First-principles data

Formula  Space group  Case  Method  Result  lab value
delafossite CuO2Sc  R-3m  Zn-for-Cu substitution (Zn(Cu)), 1 in every 7 substituted  vdW-DF2  calculated widest gap in the density of states around EF 1.522 eV; calculated gap between the highest occupied and lowest unoccupied levels 0.000 eV  undoped CuO2Sc (3-layer polytype, R-3m): optical gap = 3.88 eV (powder, UV-vis absorption spectra)
CY3(010) surface  Immm  t_film = 5.0 Å  r2SCAN+SOC  calculated bandgap energy 0.00 eV  -